According to rev-vdW-DF2, PbBr3 (C2/m) (strained +3.38% in shear between [100] and [010]) has a lowest optical phonon at the zone centre (negative if imaginary) of 24.90 cm⁻¹.

At the optB88-vdW level, AgInTeSe (P1) (remark: doubtful: it includes the strain energy of another functional's geometry) shows a formation energy of -0.2 eV per atom.

At the PET-OMat-S (machine-learned potential) level, PtCuAl2 (I4/mmm) (remark: doubtful: it relaxed to a cell whose proportions differ from the given one's by over 8%) shows a formation energy of -0.6 eV per atom.

At the r2SCAN+D3(BJ) level, C2ClNO (P-1) (at 6 gigapascals) (remark: without LO-TO splitting) shows a highest zone-center phonon of 2321 cm⁻¹.

According to r2SCAN+rVV10, InCuSn (F-43m) has a volume of 21 Å³ per atom.

At the HSE level, Hg2ZnSeTe2 (Imm2) (at 3 gigapascals) shows a calculated smallest direct gap of 0.498 eV.

According to HSE, ordered Ca4Sn0.5Ge0.5P (I4/mmm) (at 1 gigapascals) has a density of states within about 0.4 eV of the Fermi level of 0.326 states/eV per atom.

According to GGA-PBEsol, Sr2CN2F2 (P-3m1) (uniaxial [1-100] strain of +0.5%) (remark: without LO-TO splitting) has a highest zone-center phonon of 2099 cm⁻¹.

According to HSE, MoZn2Ga (P4/mmm) has a formation energy of 0.0 eV per atom.

According to GGA-PBEsol, LiTiRhPb (F-43m) (uniaxial [001] strain of +1%) has a static dielectric constant of 36.

At the r²SCAN level, Pb2SrS3 (Immm) shows a hole mass (harmonic mean over directions) of 0.286 m_e.

At the GGA-PBEsol level, MgTaRu2 (P4/mmm) (remark: without LO-TO splitting) shows a highest zone-center phonon of 329 cm⁻¹.

At the GGA-PBEsol level, K2NaAs (F-43m) (remark: doubtful) shows a mean electronic relative permittivity of 8.190 and a long-wavelength refractive index (mean over directions) of 2.862.

According to PET-MAD-S 1.6+D3(BJ) (machine-learned potential), Ra3Sr3S2O4 (P-1) has a bulk modulus of 39 GPa.

At the HLE17 level, Mg2Cd3S4Te (R3m) shows a hole mass (harmonic mean over directions) of 0.595 m_e.

At the HISS level, BaTiO3 (Amm2) (+2.25% shear strain between [001] and [010]) shows a calculated smallest direct gap of 4.848 eV. Experimentally, unstrained BaTiO3 (tetragonal, P4mm) has a smallest direct gap of 3.13 eV (single crystal, 298 K, from k^2 extrapolation, optical absorption edge).

According to DFT-LDA, HfNb3C2N2 (P3m1) has a density of states within about 0.2 eV of the Fermi level of 0.434 states/eV per atom.

According to HSE, ScPdAu (I4mm) has a volume of 18 Å³ per atom.

According to r2SCAN+D3(BJ), TeP2O6F2 (P-3) (under biaxial strain of -1% in the (0001) plane) has a calculated smallest direct gap of 4.363 eV.

At the GGA-PBEsol level, ordered Hg0.5Zn0.5Te (P3m1) shows a lowest optical phonon at the zone centre (negative if imaginary) of 18.45 cm⁻¹.

At the GGA-PBEsol level, Ta2NbAl9 (Fmmm) (remark: doubtful) shows an electron-phonon coupling constant λ of 0.107 and an electrons' mean free path at 300 K of 34.37 nm.

According to SevenNet-0 (machine-learned potential), ScO2 (C2/m) has a volume of 11 Å³ per atom.

According to GGA-PBEsol, KNa2VSe4 (I-42m) has a formation energy of -0.9 eV per atom.

According to r²SCAN, ScZrN (P-6m2) (under biaxial strain of -1.5% in the (11-20) plane) has a lowest optical phonon at the zone centre (negative if imaginary) of 47.43 cm⁻¹.

According to PET-MAD-S 1.6 (machine-learned potential), TaO (R-3m) has a lowest optical phonon at the zone centre (negative if imaginary) of 171.7 cm⁻¹.

At the r2SCAN+D3(BJ) level, S (Cmcm) (at 8 gigapascals) shows a lowest optical phonon at the zone centre (negative if imaginary) of 104.1 cm⁻¹.

At the r²SCAN level, Ce2O2Te (P-3m1) shows a volume of 22 Å³ per atom. As measured, Ce2O2Te (I4/mmm) has a volume of 21.38 Å³/atom (diffraction).

According to DFT-LDA, CrPb2 (P6222) (remark: not the ground state) has a magnetic moment of 1.4 μB per atom.

According to vdW-DF3-opt1, NbMoVCrC2 (P4mm) has a density of states within about 0.4 eV of the Fermi level of 0.597 states/eV per atom and an energy of mixing from NbMoCr2C2 and NbMoV2C2 in the P4mm structure of -27.21 meV/atom.

According to MACE-MPA-0 (machine-learned potential), CaNb2O6 (C2/m) has a volume of 14 Å³ per atom. When CaNb2O6 (Pbcn) is measured, the volume is 12.41 Å³/atom (diffraction).

According to GGA-PBEsol, ScNiCuAl (F-43m) has a lowest optical phonon at the zone centre (negative if imaginary) of 109.9 cm⁻¹.

At the HSE level, TaRu5Si4 (P4/mmm) (at 4 gigapascals) shows a density of states within about 0.2 eV of the Fermi level of 0.288 states/eV per atom.